Relaxed structures from a DFT study of interstitial Ta in BP (F-43m)

They can include metastable forms, forms that only their symmetry keeps from distorting, and reference structures, such as a clean host or a free molecule. Many lattices were held, and may come from another functional.

A supercell with the defect (32 B, 32 P and 1 Ta atoms, charge +1), relaxed in r2SCAN:
65
Lattice="0 9.0641 0 -9.0641 0 0 0 0 9.0641" pbc="T T T"
B -2.299 2.278 0.012
B -4.494 4.569 0.009
B -0.004 4.56 0.031
B -6.786 6.765 0.012
B -4.504 9.06 0.031
B -6.622 2.441 0.176
P -1.127 3.392 1.127
P -3.381 5.683 1.14
P -5.671 7.937 1.127
P -3.394 1.139 1.159
P -5.561 3.502 1.237
P -7.924 5.67 1.159
P -1.155 7.908 1.155
P -7.793 1.271 1.293
B -2.274 0.008 2.263
B -4.494 2.275 2.304
B -0.004 2.296 2.294
B -2.258 4.527 2.262
B -6.789 4.569 2.304
B -9.056 6.789 2.263
B -4.536 6.806 2.262
B -6.768 9.06 2.294
P -5.639 1.139 3.404
P -1.153 1.128 3.379
P -7.924 3.424 3.405
P -3.381 3.405 3.417
P -5.659 5.682 3.417
P -1.128 5.657 3.392
P -7.936 7.91 3.379
P -3.407 7.935 3.392
B -4.535 0.008 4.524
B -6.786 2.278 4.499
B -2.27 2.259 4.528
B -9.056 4.528 4.524
B -4.536 4.527 4.54
B -6.804 6.794 4.528
B -2.286 6.778 4.512
B -0.059 9.005 4.453
P -7.976 1.087 5.448
P -3.419 1.128 5.645
P -1.155 3.421 5.643
P -7.936 5.644 5.645
P -5.643 7.908 5.643
P -1.165 7.899 5.634
P -5.671 3.392 5.671
P -3.407 5.657 5.67
B -0.166 2.148 6.632
B -6.915 8.898 6.632
B -0.059 6.718 6.74
B -2.346 9.005 6.74
B -4.504 2.296 6.794
B -2.274 4.528 6.807
B -6.768 4.56 6.794
B -4.535 6.789 6.807
P -1.35 1.088 7.886
P -3.394 3.424 7.938
P -1.153 5.644 7.927
P -5.639 5.67 7.938
P -7.976 7.713 7.886
P -3.419 7.91 7.927
Ta -7.905 1.158 7.957
P -5.505 1.271 8.069
P -7.793 3.558 8.069
B -0.165 8.898 8.948
B -2.27 6.794 9.058

A supercell with the defect (108 B, 108 P and 1 Ta atoms, charge +1), relaxed in r2SCAN:
217
Lattice="0 13.5962 0 -13.5962 0 0 0 0 13.5962" pbc="T T T"
B -9.023 0.007 0.046
B -6.786 2.275 0.008
B -2.3 2.272 0.006
B -4.533 4.54 0.002
B -13.589 4.573 0.046
B -9.008 4.589 0.02
B -11.321 6.81 0.008
B -6.778 6.818 0.003
B -2.265 6.796 0.001
B -9.056 9.064 0.001
B -11.325 11.296 0.006
B -6.8 11.331 0.001
B -11.136 2.46 0.194
P -3.414 1.131 1.139
P -5.657 3.407 1.141
P -1.123 3.394 1.129
P -3.394 5.665 1.135
P -10.189 7.939 1.141
P -5.657 7.939 1.137
P -1.134 7.929 1.136
P -12.466 10.182 1.139
P -7.931 10.202 1.135
P -3.411 10.185 1.131
P -1.165 12.431 1.143
P -10.202 12.473 1.129
P -5.667 12.463 1.136
P -7.896 1.147 1.172
P -12.449 5.7 1.172
P -7.893 5.703 1.152
P -12.3 1.296 1.309
P -10.073 3.523 1.256
B -11.283 0.008 2.307
B -6.781 0.003 2.284
B -2.269 0.009 2.264
B -13.588 2.313 2.307
B -9.007 2.287 2.322
B -4.533 2.268 2.274
B -6.779 4.545 2.278
B -2.26 4.529 2.263
B -11.309 4.589 2.322
B -13.593 6.816 2.284
B -9.051 6.817 2.278
B -4.524 6.802 2.267
B -11.328 9.064 2.274
B -6.794 9.072 2.267
B -2.266 9.064 2.262
B -13.587 11.328 2.264
B -9.067 11.336 2.263
B -4.532 11.33 2.262
P -10.158 1.147 3.434
P -5.658 1.136 3.41
P -1.127 1.136 3.401
P -12.449 3.438 3.434
P -7.893 3.417 3.438
P -3.394 3.4 3.399
P -10.179 5.704 3.438
P -5.652 5.673 3.407
P -1.129 5.667 3.401
P -12.46 7.938 3.41
P -7.923 7.944 3.407
P -3.396 7.932 3.399
P -10.196 10.202 3.399
P -5.665 10.2 3.399
P -1.133 10.194 3.396
P -12.46 12.47 3.401
P -7.93 12.467 3.401
P -3.402 12.463 3.396
B -9.045 0.003 4.549
B -4.534 0 4.528
B 0.001 0.001 4.529
B -11.321 2.276 4.543
B -2.265 2.267 4.529
B -4.524 4.534 4.535
B -13.593 4.551 4.549
B -6.793 6.803 4.536
B -2.265 6.796 4.529
B -9.063 9.072 4.535
B -4.533 9.063 4.527
B 0 9.062 4.528
B -11.329 11.332 4.529
B -6.8 11.331 4.529
B -2.27 11.327 4.521
B -6.777 2.27 4.552
B -9.051 4.545 4.55
B -11.326 6.819 4.552
P -1.14 12.456 5.65
P -12.462 1.134 5.662
P -7.92 1.136 5.672
P -3.409 1.131 5.652
P -10.189 3.407 5.673
P -5.656 3.403 5.674
P -1.133 3.402 5.664
P -12.46 5.676 5.672
P -7.923 5.674 5.678
P -3.396 5.665 5.666
P -10.193 7.94 5.674
P -5.664 7.933 5.667
P -1.134 7.925 5.659
P -12.465 10.187 5.652
P -7.931 10.2 5.666
P -3.404 10.192 5.657
P -10.194 12.463 5.664
P -5.671 12.462 5.659
B -6.801 0 6.795
B -9.056 2.269 6.797
B -4.535 2.263 6.794
B -0.006 2.261 6.79
B -11.327 4.54 6.797
B -6.794 4.534 6.805
B -2.266 4.529 6.797
B -9.062 6.802 6.805
B -4.533 6.794 6.796
B 0 6.795 6.795
B -11.333 9.061 6.794
B -6.802 9.063 6.796
B -2.274 9.052 6.785
B -9.068 11.33 6.797
B -4.545 11.322 6.785
B -0.011 11.304 6.767
B -11.335 13.59 6.79
B -2.292 13.585 6.767
P -10.191 1.131 7.917
P -5.678 1.131 7.92
P -1.174 1.118 7.886
P -12.465 3.405 7.917
P -7.931 3.4 7.936
P -3.409 3.397 7.921
P -10.196 5.665 7.936
P -5.664 5.665 7.934
P -1.133 5.662 7.928
P -12.465 7.918 7.92
P -7.931 7.932 7.934
P -3.404 7.923 7.926
P -10.2 10.187 7.921
P -5.673 10.192 7.926
P -1.143 10.176 7.91
P -12.478 12.422 7.886
P -7.934 12.463 7.928
P -3.42 12.453 7.91
B -11.324 2.272 9.03
B -2.291 2.253 9.039
B -0.011 9.034 9.036
B -11.343 11.305 9.038
B -2.299 11.298 9.031
B -0.076 13.52 8.962
B -4.563 13.586 9.036
B -9.064 0.01 9.06
B -6.8 2.268 9.064
B -13.586 4.532 9.06
B -9.067 4.529 9.069
B -4.532 4.529 9.063
B -11.328 6.796 9.064
B -6.8 6.796 9.064
B -2.269 6.788 9.06
B -9.068 9.064 9.063
B -4.545 9.052 9.055
B -6.808 11.327 9.06
P -12.529 1.067 9.973
P -7.929 1.137 10.203
P -3.444 1.118 10.156
P -10.202 3.395 10.207
P -5.666 3.402 10.197
P -1.164 3.413 10.166
P -12.46 5.667 10.203
P -7.929 5.667 10.201
P -3.402 5.662 10.197
P -10.194 7.93 10.197
P -5.671 7.925 10.197
P -1.14 7.916 10.19
P -12.478 10.152 10.156
P -7.935 10.194 10.197
P -3.42 10.176 10.187
P -10.183 12.433 10.166
P -1.18 12.416 10.151
P -5.68 12.456 10.19
B -0.185 2.118 11.146
B -11.478 13.411 11.146
B -6.801 0.001 11.33
B -9.024 2.312 11.337
B -4.539 2.261 11.323
B -2.268 4.531 11.339
B -11.284 4.573 11.337
B -6.78 4.55 11.332
B -9.046 6.816 11.332
B -4.534 6.795 11.329
B 0.001 6.796 11.33
B -2.292 9.033 11.318
B -11.335 9.057 11.323
B -6.801 9.062 11.329
B -0.076 11.227 11.254
B -9.065 11.328 11.339
B -4.563 11.304 11.318
B -2.369 13.52 11.254
P -1.359 1.069 12.399
P -1.174 10.152 12.449
P -12.527 12.237 12.398
P -3.445 12.422 12.449
P -5.668 1.134 12.464
Ta -12.432 1.164 12.498
P -7.896 3.437 12.477
P -3.413 3.405 12.461
P -10.159 5.7 12.477
P -5.658 5.676 12.467
P -1.127 5.667 12.467
P -12.463 7.928 12.464
P -7.92 7.938 12.467
P -3.41 7.918 12.462
P -10.192 10.183 12.461
P -5.679 10.187 12.462
P -7.929 12.469 12.467
P -10.024 1.293 12.626
P -12.303 3.572 12.625
B -0.186 13.411 13.441
B -4.536 9.06 13.592
B -0.006 9.056 13.591
B -2.293 11.303 13.582
B -4.54 13.59 13.591

A supercell with the defect (32 B, 32 P and 1 Ta atoms, charge +1), relaxed in HSE06 with r2SCAN's correction to the forces for the k-mesh:
65
Lattice="0 9.0329 0 -9.0329 0 0 0 0 9.0329" pbc="T T T"
B -2.293 2.273 0.011
B -0.005 4.546 0.027
B -4.48 4.553 0.005
B -6.76 6.74 0.011
B -4.487 9.027 0.027
B -6.604 2.429 0.168
P -1.126 3.379 1.122
P -3.372 5.661 1.135
P -5.654 7.907 1.122
P -3.386 1.134 1.154
P -5.546 3.487 1.231
P -7.899 5.647 1.154
P -1.155 7.878 1.157
P -7.775 1.258 1.284
B -2.267 0.009 2.253
B -4.48 2.267 2.292
B -0.005 2.288 2.284
B -2.25 4.513 2.251
B -6.766 4.553 2.292
B -9.023 6.766 2.253
B -4.52 6.783 2.251
B -6.744 9.028 2.284
P -5.623 1.134 3.391
P -1.152 1.124 3.368
P -7.899 3.41 3.391
P -3.372 3.391 3.405
P -1.126 5.637 3.38
P -5.642 5.661 3.405
P -7.909 7.881 3.368
P -3.396 7.906 3.38
B -0.057 8.976 4.436
B -4.518 0.009 4.504
B -6.76 2.273 4.478
B -2.26 2.253 4.511
B -9.024 4.515 4.504
B -4.52 4.513 4.522
B -6.78 6.773 4.511
B -2.277 6.756 4.495
P -7.947 1.085 5.428
P -3.408 1.123 5.624
P -1.155 3.414 5.621
P -7.91 5.625 5.624
P -3.397 5.636 5.65
P -5.619 7.878 5.621
P -1.161 7.872 5.616
P -5.655 3.378 5.651
B -0.159 2.154 6.611
B -6.878 8.874 6.612
B -0.057 6.698 6.714
B -2.335 8.976 6.714
B -4.488 2.287 6.766
B -6.745 4.545 6.766
B -2.267 4.515 6.78
B -4.517 6.766 6.78
Ta -7.883 1.15 7.925
P -1.349 1.087 7.861
P -3.386 3.41 7.91
P -5.623 5.647 7.91
P -1.152 5.625 7.9
P -7.946 7.684 7.861
P -3.408 7.881 7.9
P -5.493 1.257 8.034
P -7.775 3.54 8.035
B -0.159 8.874 8.926
B -2.26 6.773 9.025

A supercell with the defect (32 B, 32 P and 1 Ta atoms, charge +1), relaxed in PBEsol with r2SCAN's correction to the forces for the k-mesh:
65
Lattice="0 9.0421 0 -9.0421 0 0 0 0 9.0421" pbc="T T T"
B -2.296 2.278 0.013
B -4.486 4.556 0.002
B -0.009 4.55 0.026
B -6.765 6.747 0.013
B -4.492 9.033 0.026
B -6.618 2.424 0.165
P -1.129 3.382 1.125
P -3.377 5.666 1.136
P -5.66 7.913 1.125
P -3.39 1.134 1.153
P -5.553 3.489 1.23
P -7.908 5.653 1.154
P -1.158 7.884 1.161
P -7.79 1.252 1.291
B -2.27 0.009 2.257
B -4.486 2.266 2.292
B -0.009 2.289 2.287
B -2.253 4.518 2.254
B -6.776 4.557 2.292
B -9.033 6.772 2.257
B -4.524 6.789 2.254
B -6.753 9.033 2.287
P -5.629 1.134 3.393
P -1.154 1.125 3.375
P -7.908 3.413 3.393
P -3.376 3.395 3.407
P -1.128 5.643 3.383
P -5.647 5.666 3.407
P -7.918 7.888 3.375
P -3.399 7.914 3.383
B -0.055 8.987 4.444
B -4.52 0.009 4.507
B -6.765 2.277 4.482
B -2.262 2.256 4.516
B -9.033 4.522 4.506
B -4.525 4.517 4.525
B -6.786 6.78 4.516
B -2.277 6.765 4.501
P -7.951 1.091 5.435
P -3.409 1.124 5.63
P -1.156 3.422 5.626
P -7.918 5.633 5.63
P -5.62 7.886 5.626
P -1.16 7.882 5.624
P -5.66 3.382 5.655
P -3.4 5.642 5.654
B -0.16 2.165 6.618
B -6.877 8.883 6.618
B -0.055 6.708 6.723
B -2.334 8.987 6.723
B -4.492 2.289 6.77
B -6.754 4.55 6.77
B -2.27 4.522 6.787
B -4.52 6.772 6.787
Ta -7.895 1.148 7.931
P -1.35 1.095 7.872
P -3.39 3.413 7.918
P -1.154 5.633 7.908
P -5.63 5.652 7.918
P -7.947 7.693 7.872
P -3.409 7.888 7.908
P -5.495 1.251 8.036
P -7.791 3.547 8.036
B -0.157 8.885 8.945
B -2.263 6.78 9.034
